DFT results

When Cs2HgS2 (Pbam, no. 55) (+2.4% (010) biaxial strain) is calculated with HSE06@PBE, the calculated smallest direct gap is 3.360 eV.
We ran PBE0 on ScIn3N4 (Pm-3m, no. 221) (remark: doubtful: the step to a band edge, which was taken from another method's bands, may not hold here) and found that its calculated smallest direct gap is 2.258 eV.
When WMo3S8 (P-6m2, no. 187) is calculated with DFT (r2SCAN), the calculated smallest direct gap is 1.695 eV.
We ran hybrid DFT (HSE06) on Mo4Se5S3 (Cm, no. 8) and found that its calculated smallest direct gap is 1.956 eV.
We ran HSE06@PBE on Zn2SSe (R3m, no. 160) and found that its calculated smallest direct gap is 2.578 eV.
We ran DFT (r2SCAN) on Zn5SeTe4 (R3m, no. 160) and found that its calculated smallest direct gap is 1.176 eV.
We ran GFN1-xTB (tight binding) on a two-dimensional (2D) nanosheet of CuI (uniaxial ΔL/L0 = +1.5% along the in-plane direction orthogonal to a shortest lattice vector) and found that its calculated smallest direct gap is 5.246 eV.
When Al4PAs3 (Amm2, no. 38) is calculated with hybrid DFT (HSE06), the calculated smallest direct gap is 2.174 eV.
We ran LAK on SnSi5Ge6 (C2, no. 5) and found that its calculated smallest direct gap is 1.108 eV.
When unstrained Si3N4 (γ, spinel, Fd-3m) is measured, the band gap is 5.05 eV (direct). When willemite-II Si3N4 ([111] axis strained uniaxially by -2%) is calculated with HSE06@PBE, the calculated smallest direct gap is 5.565 eV.
We ran hybrid DFT (HSE06) on Janus SnSSe (P3m1) and found that its calculated smallest direct gap is 2.109 eV.
In experiments on SiO2 (P42/mnm) at ambient pressure, the optical gap is 8.75 eV (single crystal, 290 K, optical absorption threshold). We ran GW (G₀W₀@PBE) on stishovite (SiO2) (pressure: 6 GPa) and found that its calculated smallest direct gap is 8.152 eV.